Calculated properties

Q: What does RPBE give for LuAuGe (lutetium gold germanide) (F-43m, No. 216) (compare: structure)?
A: The Eg (RPBE) is 0.00 eV.

Q: What does RPBE give for NaIn2PS2 (I-4m2, No. 119) (compare: mixture)?
A: The Eg (RPBE) is 1.06 eV.

Q: What does RPBE give for Bi3NF6 (Pbcm, No. 57) (compare: mixture)?
A: The Eg (RPBE) is 2.41 eV.

Task: estimate the RPBE result for TiP2 (titanium phosphide) (Pnma, No. 62) (compare: mixture).
Answer: Eg (RPBE) 0.00 eV

Task: estimate the RPBE result for IrTeBr (P63mc, No. 186) (compare: mixture).
Answer: Eg (RPBE) 1.64 eV

Task: estimate the RPBE result for Sc4Ir7Si6 (Im-3m) (compare: elements).
Answer: Eg (RPBE) 0.00 eV

Q: What does RPBE give for tetragonal Na2ZnSnS4 (compare: mixture)?
A: The Eg (RPBE) is 2.07 eV.
In the lab, it shows a band gap of 3.1 eV (tetragonal).

Task: estimate the RPBE result for TlLu(PO4)2 (C2/m, No. 12) (compare: mixture).
Answer: Eg (RPBE) 1.71 eV

Task: estimate the RPBE result for AgSbCl (P-3m1) (compare: mixture).
Answer: Eg (RPBE) 0.51 eV

Q: What does RPBE give for BaAuO2Br (Ama2) (compare: mixture)?
A: The Eg (RPBE) is 1.01 eV.

Q: What does RPBE give for CsRb2HfF7 (P4/mbm) (compare: mixture)?
A: The Eg (RPBE) is 4.87 eV.

Task: estimate the RPBE result for palmierite-type Ba3Nb2O8 (compare: mixture).
Answer: Eg (RPBE) 4.65 eV

Task: estimate the RPBE result for Ru4Pt4Sb (ruthenium platinum antimonide) (Cmmm, No. 65) (compare: mixture).
Answer: Eg (RPBE) 0.00 eV

Task: estimate the RPBE result for the Y-Pt-In compound YPtIn2 (Cmcm, No. 63) (compare: elements).
Answer: Eg (RPBE) 0.00 eV

Task: estimate the RPBE result for Ti2ZnN MAX phase (compare: structure).
Answer: Eg (RPBE) 0.00 eV

Q: What does RPBE give for Cu3Au-type ZrPt3 (compare: structure)?
A: The Eg (RPBE) is 0.00 eV.

Task: estimate the RPBE result for NaVWO6 (sodium vanadium tungsten oxide) (P3, No. 143) (compare: mixture).
Answer: Eg (RPBE) 2.97 eV

Q: What does RPBE give for LaPt2Si (lanthanum platinum silicide) (Cmcm, No. 63) (compare: mixture)?
A: The Eg (RPBE) is 0.00 eV.

Task: estimate the RPBE result for La2SeS2 (P-3m1) (compare: structure).
Answer: Eg (RPBE) 2.23 eV

Task: estimate the RPBE result for IrSbTe (P213, No. 198) (compare: elements).
Answer: Eg (RPBE) 0.76 eV

Q: What does RPBE give for hexagonal Al4SiC4 (compare: mixture)?
A: The Eg (RPBE) is 1.11 eV.
In the lab, Al4SiC4 (P63mc) shows a band gap of 2.4 eV (hexagonal, single crystal, UV-Vis-NIR transmittance).

Task: estimate the RPBE result for SrCu2GeSe4 (Ama2, No. 40) (compare: mixture).
Answer: Eg (RPBE) 0.51 eV